Simulation summary

At the BLYP level, YScN2 (C2) shows a calculated widest DOS gap near the Fermi level EF of 0.220 eV and a calculated energy gap between occupied and unoccupied states of 0.220 eV.
At the HSE06 level, a Si substitutional on Al (Si_Al) (site 2 of 2) in ScAlN2 (P2/m) (1-in-6 replacement) shows a calculated widest DOS gap near the Fermi level EF of 1.745 eV and a calculated energy gap between occupied and unoccupied states of 0.000 eV.
At the HSE06 level, Cd4Hg3Te7 (P1) shows a calculated widest DOS gap near the Fermi level EF of 0.754 eV and a calculated energy gap between occupied and unoccupied states of 0.754 eV.
At the DD-r2SCANH level, Be2CuGaTe4 (I-42m) shows a calculated widest DOS gap near the Fermi level EF of 1.635 eV and a calculated energy gap between occupied and unoccupied states of 1.635 eV.
At the revM11 level, Li2MoOF5 (Cm) (remark: doubtful) shows a calculated widest DOS gap near the Fermi level EF of 9.831 eV.
According to HSE06, a neutral Mg vacancy in RbNaMg2Bi2 (P4mm) (24-atom cell) has a calculated widest DOS gap near the Fermi level EF of 0.382 eV and a calculated energy gap between occupied and unoccupied states of 0.000 eV.
At the HISS level, a N substitutional on Se (N_Se) in AgIn5S4Se4 (P-42m) (1-in-8 replacement) shows a calculated widest DOS gap near the Fermi level EF of 1.422 eV, a calculated energy gap between occupied and unoccupied states of 1.422 eV, a total spin magnetic moment of the cell of 1 μB and a largest on-site spin moment of 0.789 μB.
According to r2SCAN50, neutral antisite P on the Al sublattice (P_Al) in Al4Sb3P (P-43m) (32-atom host supercell) has a calculated widest DOS gap near the Fermi level EF of 2.540 eV and a calculated energy gap between occupied and unoccupied states of 2.540 eV.
According to HSE06, an In substitutional on Al (In_Al) (site 2 of 4) in Al4NP2As (Pmm2) (1-in-16 replacement) has a calculated widest DOS gap near the Fermi level EF of 1.403 eV and a calculated energy gap between occupied and unoccupied states of 1.403 eV.
According to WC, Ru substituting for Si in Mg2SiO4 (Cmc21) (1 in 6) (remark: doubtful) has a calculated widest DOS gap near the Fermi level EF of 1.841 eV. As measured, undoped Mg2SiO4 (forsterite, Pnma) has a band gap of 8.7 eV (300 K, normal-incidence specular reflectance).
According to HSE06, LiCrS2 (C2/m) has a calculated widest DOS gap near the Fermi level EF of 2.243 eV, a calculated energy gap between occupied and unoccupied states of 2.243 eV and a largest on-site spin moment of 2.843 μB. In experiments on LiCrS2 (phase not stated), the ordered moment is 2.26 μB (for Cr, 4.2 K).
At the HSE03 level, a W substitutional on Nb (W_Nb) in BiNbO4 (C2/c) (1-in-4 replacement) shows a calculated widest DOS gap near the Fermi level EF of 1.917 eV, a calculated energy gap between occupied and unoccupied states of 1.007 eV, a total spin magnetic moment of the cell of 1 μB and a largest on-site spin moment of 0.743 μB. In the lab, undoped BiNbO4 (Pnna) shows a band gap of 3.08 eV (powder, diffuse reflectance).